Formula  Space group  System  experiment  Theory  Remark  Result
(Ca, Ti) co-doped layered hexagonal AlN with 25% Ca and 25% Ti on the cation sites, layers held flat  -  cell and ions relaxed to zero stress, single Al24Ca12Ti12N48 SQS cell  -  r2SCAN  not checked against measurements  lattice parameter a 3.511 Å; c lattice parameter 4.395 Å
(Zn, Zr)-codoped w-AlN with Zn on 4.17% and Zr on 4.17% of cation sites  -  cell and ions relaxed to zero stress, single Al44Zn2Zr2N48 SQS cell  -  r2SCAN  not checked against measurements  lattice parameter a 3.136 Å; c lattice parameter 5.004 Å
layered hexagonal (held flat) Al0.67Sc0.33N with Y on 8.33% of the cation sites  -  clamped to the wurtzite phase's (0001) plane at +1% biaxial strain, one quasi-random Al28Sc16Y4N48 cell  -  r²SCAN+rVV10  not checked against measurements  lattice parameter a 3.360 Å; c lattice parameter 4.524 Å
180° DW on (10-10) in wurtzite-type Al0.926Ca0.037Hf0.037N  -  zigzag-type IDB*, one random solid-solution snapshot, N = 216 sites  -  r²SCAN+rVV10  -  a_single-domain 3.147 Å; c-axis length of the single-domain crystal 5.011 Å
Al0.67Sc0.33N in the rock-salt (B1) structure with O replacing 12.5% of the anions and 4.17% of the cation sites left vacant for charge compensation  -  cell and ions relaxed to zero stress, single Al30Sc16N42O6 SQS cell  -  r2SCAN  not checked against measurements  lattice parameter a 4.217 Å
delta-tantalum(III) nitride  No. 225  -  a = 4.336 Å (δ, fcc)  RPBE  the lattice has imaginary phonons at 295 K in one or more functionals  lattice parameter a 4.4392 Å
polar o-HfO2 with 3.12% of the cations replaced by Ca and 1.56% of the O sites left vacant as compensation  -  (111) thin film under +1% biaxial strain, one quasirandom Hf31CaO63 supercell  -  LDA  not checked against measurements  lattice parameter a 5.207 Å; lattice parameter b 5.004 Å; c lattice parameter 5.031 Å
(Ca, Si)-codoped w-GaN with Ca on 12.5% and Si on 12.5% of cation sites  -  cell and ions relaxed to zero stress, single Ga36Ca6Si6N48 SQS cell  -  PBEsol  not checked against measurements  lattice parameter a 3.225 Å; c lattice parameter 5.211 Å
rs-AlN with 25 cation% Er  -  cell and ions relaxed to zero stress, single Al36Er12N48 SQS cell  -  LDA  not checked against measurements  lattice parameter a 4.266 Å
Ruddlesden-Popper form of Ba2TiO4  -  (001) film at +2% biaxial strain, space group Cmcm, the ideal Ruddlesden-Popper cell's axes a ≤ b  -  PBEsol  not checked against measurements  lattice parameter a 4.066 Å; b 4.066 Å; unit cell parameter c 13.000 Å; formula unit volume Vfu 107.44 Å3; ⟨B–X–B⟩ angle (B = octahedral cation, X = bridging anion) 174.8 deg
rock salt Al0.75Sc0.25N with La on 4.17% of the cation sites  -  stress-free, one quasi-random Al34Sc12La2N48 cell  -  PBEsol  not checked against measurements  lattice parameter a 4.246 Å
Cd-substituted wurtzite ZnO (25% cation-site substitution)  -  (0001) thin film under +2% biaxial strain, one quasirandom Zn36Cd12O48 supercell  -  r²SCAN+rVV10  not checked against measurements  lattice parameter a 3.386 Å; c lattice parameter 5.166 Å
Y/Sb co-substituted anatase TiO2 with 1 Y and 1 Sb on the Ti sublattice per 8 f.u.  -  most stable configuration found, fully relaxed cell, Cm symmetry, parent anatase axes a ≤ b  -  LDA  not checked against measurements  lattice parameter a 3.759 Å; b 3.801 Å; unit cell parameter c 10.045 Å; formula unit volume Vfu 35.88 Å3; largest cell-angle deviation Δθ_max from 90° 0.7 deg
rutile TiO2/ZrO2 (001) superlattice  -  3 and 1 cation planes in turn, stress-free, space group Imma, the ideal rutile cell's axes a ≤ b  -  LDA  not checked against measurements  lattice parameter a 4.625 Å; b 4.625 Å; unit cell parameter c 3.007 Å; formula unit volume Vfu 32.16 Å3; largest cell-angle deviation Δθ_max from 90° 1.2 deg
polar orthorhombic (Pca21) HfO2 with Yb on 12.5% of the cation sites and compensating vacancies on 3.12% of the O sites  -  stress-free, one quasi-random Hf28Yb4O62 cell  -  r²SCAN+rVV10  not checked against measurements  lattice parameter a 5.234 Å; lattice parameter b 5.048 Å; c lattice parameter 5.098 Å
D022 VNi3  No. 139  -  a = 3.55 Å (TiAl3 type (DO22))  r2SCAN  -  lattice parameter a 3.489 Å; unit-cell parameter c 7.1316 Å
polar o-ZrO2 with 3.12% of the cations replaced by Ba and 1.56% of the O sites left vacant as compensation  -  (001) thin film under -3% biaxial strain, one quasirandom Zr31BaO63 supercell  -  LDA  not checked against measurements  lattice parameter a 5.075 Å; lattice parameter b 4.867 Å; c lattice parameter 5.169 Å
w-AlN with mutually compensating cation and nitrogen vacancies (2.08% and 2.08% of the respective sublattices)  -  relaxed lattice, Al47N47 simulation cell  -  PBEsol  -  lattice parameter a 3.125 Å; c lattice parameter 4.988 Å
Ca/O co-substituted wurtzite Al0.75Sc0.25N (2.08% of cation sites Ca, 2.08% of anion sites O)  -  cell and ions relaxed to zero stress, single Al35Sc12CaN47O SQS cell  -  LDA  not checked against measurements  lattice parameter a 3.213 Å; c lattice parameter 4.953 Å
wurtzite AlN with Mg on 16.7% of the cation sites and Hf on 16.7% of the cation sites  -  (0001) film at 0% biaxial strain, one quasi-random Al32Mg8Hf8N48 cell  -  LDA  not checked against measurements  lattice parameter a 3.219 Å; c lattice parameter 4.984 Å
rs-AlN with 45.8 cation% Sc  -  cell and ions relaxed to zero stress, single Al26Sc22N48 SQS cell  -  PBEsol  -  lattice parameter a 4.266 Å
(Na, Al) co-doped layered hexagonal ZnO with 16.7% Na and 16.7% Al on the cation sites, layers held flat  -  cell and ions relaxed to zero stress, single Zn32Na8Al8O48 SQS cell  -  LDA  not checked against measurements  lattice parameter a 3.421 Å; c lattice parameter 4.294 Å
nickel monoaluminide  No. 221  -  a = 2.88 Å (CsCl type, 298 K)  PBEsol  -  lattice parameter a 2.864 Å
HfO2 in the polar orthorhombic Pca2_1 structure with Y replacing 6.25% of the cations and O vacancies on 1.56% (compensating) and 1.56% (uncompensated) of the O sites  -  cell and ions relaxed to zero stress, single Hf30Y2O62 SQS cell  -  HSE06  not checked against measurements  lattice parameter a 5.254 Å; lattice parameter b 5.046 Å; c lattice parameter 5.084 Å
polar orthorhombic (Pca21) ZrO2 with Al on 12.5% of the cation sites, Ge on 6.25% of the cation sites and compensating vacancies on 3.12% of the O sites  -  stress-free, one quasi-random Zr26Al4Ge2O62 cell  -  HSE06  not checked against measurements; the polar phase is strongly distorted  lattice parameter a 5.306 Å; lattice parameter b 5.005 Å; c lattice parameter 5.063 Å
Mo2CoB2  No. 71  a is the shortest and c the longest lattice vector  a = 3.166, b = 4.568, c = 7.091 Å (powder XRD, on the paper's own axes)  r2SCAN  -  lattice parameter a 3.154 Å; b 4.538 Å; unit-cell parameter c 7.078 Å
AlN with 50% cation-site In doping in the layered-hexagonal (h-BN-type) phase, layers held planar  -  cell and ions relaxed to zero stress, single Al24In24N48 SQS cell  -  PBEsol  not checked against measurements  lattice parameter a 3.506 Å; c lattice parameter 4.619 Å
zirconium(I) bromide  No. 166  -  -  r2SCAN  without dispersion, so weakly bound layers or chains may lie too far apart  hexagonal lattice constant a 3.534 Å; lattice parameter c (hexagonal setting) 28.980 Å
B-substituted wurtzite GaN (8.33% cation-site substitution)  -  (0001) thin film under -3% biaxial strain, one quasirandom Ga44B4N48 supercell  -  PBEsol  not checked against measurements  lattice parameter a 3.036 Å; c lattice parameter 5.179 Å
Te-alloyed polar Pca2₁ HfO2 with Te on 12.5% of cation sites  -  cell and ions relaxed to zero stress, single Hf28Te4O64 SQS cell  -  HSE06  not checked against measurements  lattice parameter a 5.301 Å; lattice parameter b 5.067 Å; c lattice parameter 5.077 Å
CsCl-type RhBe  -  -  a = 2.74 Å (B2)  PBEsol  -  lattice parameter a 2.7529 Å
layered hexagonal (held flat) GaN with Ca on 25% of the cation sites and Ti on 25% of the cation sites  -  stress-free, one quasi-random Ga24Ca12Ti12N48 cell  -  PBEsol  not checked against measurements  lattice parameter a 3.532 Å; c lattice parameter 4.564 Å